Calculated properties

When TiSn2O6 (#162) is calculated with LDA+U, the mean atomic volume is 11.2 Å^3/atom.
When CaMgSi (F-43m) is calculated with DFT-PBEsol, the mean atomic volume is 24.9 Å^3/atom. Experiment gives CaMgSi (Pnma) a volume of 22.93 Å³/atom (296 K, diffraction).
We ran hybrid DFT (HSE06) on V9TiRe2 (#65) and found that its mean atomic volume is 13.5 Å^3/atom.
We ran PET-OMAD-S (machine-learned potential) on In2AlBP4 (#38) and found that its mean atomic volume is 20.2 Å^3/atom.
We ran DFT (r2SCAN) on Ca4AsSeSCl (I-4m2) and found that its mean atomic volume is 25.2 Å^3/atom.
We ran r2SCAN+D3(BJ)-ATM+SOC on RhCu2In (#123) and found that its mean atomic volume is 14.1 Å^3/atom.
When Ti2TaNbCu8 (#12) is calculated with DFT-PBEsol (remark: doubtful: it relaxed to a cell whose proportions differ from the given one's by over 8%), the mean atomic volume is 13.0 Å^3/atom.
We ran DFT (r2SCAN) on ordered PtSi0.25Ge0.75 (#8) and found that its mean atomic volume is 17.1 Å^3/atom.
When CsK2At3 (#164) is calculated with N12, the mean atomic volume is 53.4 Å^3/atom.
We ran DFT-PBEsol on BaRh2Sb2 (#139) and found that its mean atomic volume is 24.0 Å^3/atom.
We ran hybrid DFT (HSE06) on ordered PbSe0.25Te0.75 (#123) and found that its mean atomic volume is 33.4 Å^3/atom.
When K2AgIrCl6 (#164) ([1-100] axis strained uniaxially by +1%) is calculated with Hartree-Fock, the mean atomic volume is 34.0 Å^3/atom.
When TiRuCoGa (#216) (at 4 GPa) is calculated with rSCAN, the mean atomic volume is 12.8 Å^3/atom.
We ran r2SCAN+SOC on Si5CGe4 (I-4m2) (at 6 GPa) and found that its mean atomic volume is 17.7 Å^3/atom.
We ran optPBE-vdW on InSbS4 (#10) and found that its mean atomic volume is 24.1 Å^3/atom.
We ran DFT-PBEsol on GeSi5C6 (#25) and found that its mean atomic volume is 10.6 Å^3/atom.